Calculated properties

Within PBE0, NdB6 (Pm-3m) is found to have a bulk modulus K of 184 GPa. Measurements on it find a bulk modulus of 205 GPa (200 K, from elastic constants).

Within optB86b-vdW, nantokite (ClCu) is found to have a bulk modulus K of 56 GPa. As measured, it has a bulk modulus of 38.1 GPa (powder, high-pressure neutron diffraction).

gamma-Ni₂O₄Si was studied in PBEsol, Reuss's bound at 300 K, on the crystal relaxed again in that, where its bulk modulus K equals 213 GPa. In experiments on it, the bulk modulus is 227 GPa (single crystal, single-crystal X-ray diffraction in a diamond cell).

Within MS2, zinc-blende CdS (F-43m) is found to have a bulk modulus K of 60 GPa. In experiments on CdS (hexagonal, P63mc), the bulk modulus is 59 GPa (polycrystal, 293 K).